Simulation summary

When InGa2Al3N6 in P3m1 (-3% uniaxial strain along [0001], other dimensions held) is calculated with PBEsol, the directional harmonic mean hole mass ⟨1/m_h*⟩⁻¹ is 0.820 mₑ, the elastic strain energy is 12.07 meV atom⁻¹ and the stress along the uniaxial loading direction (positive for tension) is -10.98 GPa. We ran PBE+U on NaLa4NiO8 in Cmmm and found that its total magnetic moment per atom is 0.07 μB per atom. When Ta2NbW2C5 in C2/m (+1.5% axial strain in the [001] direction) is calculated with PET-OMAD-S (machine-learned potential), the volume is 10.7 Å^3/atom. When CaNi4B in P6/mmm is calculated with PBE, the unit-cell parameter a is 5.028 Å and the lattice parameter c is 6.839 Å. When it is measured, a = 5.066, c = 6.844 Å (diffraction). When Hf2Sn2S7Se in Cm is calculated with SevenNet-l3i5 (machine-learned potential), the shear modulus (VRH average) is 19.68 GPa, the E_Hill is 49.86 GPa, the Hill-averaged Poisson ratio is 0.267, the polycrystalline longitudinal sound velocity is 3.489 km/s, the polycrystalline shear wave velocity is 1.968 km/s and the Debye temperature derived from elastic moduli is 224.6 K. We ran PBEsol on Hf2Ti2N3 in R3m and found that its heat of formation is -1.68 eV/atom. We ran r2SCAN on Nb2Mo3 in C2/m (+2% axial strain along [100] at fixed cross-section) and found that its computed bandgap is 0.00 eV. We ran SCAN on FeOCl in P2/c and found that its total magnetic moment per atom is 0.00 μB per atom. When Li2ScAlO4 in P-3m1 is calculated with SevenNet-0 (machine-learned potential), the heat of formation is -2.65 eV/atom. When La3Ir8Ni in P63/mmc is calculated with PBE, the unit-cell parameter a is 5.394 Å and the lattice parameter c is 17.55 Å. We ran r2SCAN on ordered Si0.5Ge0.5 in R-3m and found that its c33 is 185.3 GPa, its c44 is 56.63 GPa, its Hill-averaged Poisson ratio is 0.203, its empirical-model Hv is 9.464 GPa, its polycrystalline longitudinal sound velocity is 6.558 km/s and its polycrystalline shear wave velocity is 4.004 km/s. When HfMo in P-6m2 is calculated with PBEsol, the theoretical density is 12.36 g/cm^3, the mean NN distance is 2.777 Å, the unit-cell parameter a is 3.208 Å, the lattice parameter c is 4.138 Å and the mean distance between the molybdenum site and the 12 closest atoms is 2.992 Å.